When monoclinic Ge7Se6Te (space group C2/m) is calculated with DFT (PBEsol), the volume is 22.1 Å³ per atom.
We ran DFT (PBEsol) on Ir2Ni2Cu2AlGa5 (space group I4mm) and found that its volume is 12.9 Å³ per atom.
When orthorhombic zirconium titanium cobalt silicide Zr2TiCo2Si3 (space group Cmc2_1) (-1% biaxial strain in the (001) plane) is calculated with HSE06 hybrid DFT, the volume is 14.4 Å³ per atom.
We ran HSE06 hybrid DFT on tetragonal NaBSe2 (space group I-42d) and found that its volume is 19.6 Å³ per atom.
When rhombohedral BaCaSeTe (space group R3m) is calculated with r2SCAN meta-GGA, the volume is 34.5 Å³ per atom.
When monoclinic lanthanum nickel gallium oxide La2NiGaO6 (space group C2/m) (no spin) is calculated with DFT (PBEsol), the volume is 11.3 Å³ per atom.
We ran DFT (PBEsol) on trigonal La-Au-Pd-Ga compound LaAu2PdGa2 (space group P-3m1) and found that its volume is 19.4 Å³ per atom.
When Sc3Ga (space group Pm-3m) is calculated with r2SCAN meta-GGA, the volume is 21.0 Å³ per atom.
When tetragonal Sc-Ni-In compound Sc4NiIn3 (space group P4/mmm) (spins alternating (110) planes) is calculated with SOGGA11, the volume is 22.2 Å³ per atom.
In experiments on VTe2 (C2/m), the volume is 24.47 Å³/atom (diffraction). We ran r²SCAN+D3(BJ) on 1T-VTe2 (space group P-3m1) (spins ferromagnetic) and found that its volume is 25.5 Å³ per atom.
When monoclinic KAgGe2H6 (space group Pm) is calculated with r2SCAN meta-GGA, the volume is 17.6 Å³ per atom.
We ran PET-OMat-S (machine-learned potential) on tetragonal Y-Cu-Al compound Y2CuAl (space group P4/mmm) and found that its volume is 22.3 Å³ per atom.
We ran PET-OMat-S (machine-learned potential) on rhombohedral Sr-Ca-Cu compound SrCa2Cu9 (space group R-3m) (-1% biaxial strain in the (0001) plane) and found that its volume is 16.6 Å³ per atom.
When Sc2Se (space group P63mc) is calculated with SevenNet-l3i5 (machine-learned potential), the volume is 22.4 Å³ per atom.
When tetragonal W2Fe6SiGe3 (space group I4mm) (+2.4% biaxial strain in the (001) plane) is calculated with PET-OMAD-S (machine-learned potential), the volume is 11.9 Å³ per atom.
In experiments on unstrained Mn4N (Pm-3m), the volume is 11.57 Å³/atom (diffraction). We ran MACE-MPA-0 (machine-learned potential) on cubic manganese nitride Mn4N (space group Pm-3m) (+1.6% uniaxial strain along [111]) and found that its volume is 10.5 Å³ per atom.
When monoclinic Sn4Ge2Se3Te3 (space group P2/m) (+0.5% biaxial strain in the (001) plane) is calculated with DFT-LDA, the volume is 26.5 Å³ per atom.
When trigonal In4Ga2Te3Se3 (space group P3m1) (-1.2% biaxial strain in the (0001) plane) is calculated with rev-vdW-DF2, the volume is 30.7 Å³ per atom.
We ran r2SCAN meta-GGA on trigonal Ca-Pd-Au-Al compound Ca2PdAu3Al2 (space group P3m1) and found that its volume is 20.6 Å³ per atom.
We ran SevenNet-l3i5 (machine-learned potential) on monoclinic indium gallium aluminum arsenide In3GaAl2As6 (space group Cm) and found that its volume is 26.6 Å³ per atom.
When orthorhombic Au-Ag-Bi compound Au2Ag6Bi (space group Immm) is calculated with BEEF-vdW, the volume is 20.1 Å³ per atom.
When cubic iron iridium germanide FeIr2Ge (space group Fm-3m) is calculated with DFT (PBEsol), the volume is 13.6 Å³ per atom.
When tetragonal MgAg2GeS4 (space group I-42m) is calculated with DFT (PBEsol), the volume is 21.9 Å³ per atom.
When Pb5ZnSe6 (space group C2/m) is calculated with r2SCAN meta-GGA, the volume is 27.8 Å³ per atom.
We ran DFT (PBEsol) on tetragonal vanadium selenide V5Se4 (space group I4/m) (at 4 GPa) and found that its volume is 14.9 Å³ per atom.
When monoclinic Mo3WTe2S2Se4 (space group Pm) is calculated with r²SCAN+rVV10, the volume is 21.5 Å³ per atom.
We ran PET-OMAD-S (machine-learned potential) on rhombohedral lanthanum indium sulfide LaInS2 (space group R-3m) and found that its volume is 27.1 Å³ per atom.
We ran SevenNet-0 (machine-learned potential) on hexagonal hafnium copper silicide HfCuSi (space group P6_3/mmc) and found that its volume is 15.5 Å³ per atom.
When Ba2SrMoO6 (space group Fm-3m) is calculated with HSE12s, the volume is 15.6 Å³ per atom.
When Pb2NiAsO6 (space group I4/mmm) is calculated with PBE+U, the volume is 12.1 Å³ per atom.
When monoclinic SnSi6C3Ge4 (space group Cm) (-1.5% uniaxial strain along [100]) is calculated with DFT (PBEsol), the volume is 16.1 Å³ per atom.
We ran PET-OMat-S (machine-learned potential) on HfSeTe (space group I212121) and found that its volume is 38.5 Å³ per atom.